Computed values

trigonal sodium fluoroborate (NaBF₄) [P3₁21] by r2SCAN → cell volume per atom 11.6 Å³ per atom; vs experiment: NaBF4 (Cmcm): volume 12.11 Å³/atom (diffraction)